Q: What does MS2 give for 1T-GeI2?
A: The volume is 37 Å³/atom.
In the lab, GeI2 (P-6m2) shows a volume of 32.94 Å³/atom (diffraction).

Task: estimate the LDA result for BiTlS2 (R-3m).
Answer: volume 25 Å³/atom
Measurements on BiTlS2 (R-3m) find a volume of 26.59 Å³/atom (295 K, diffraction).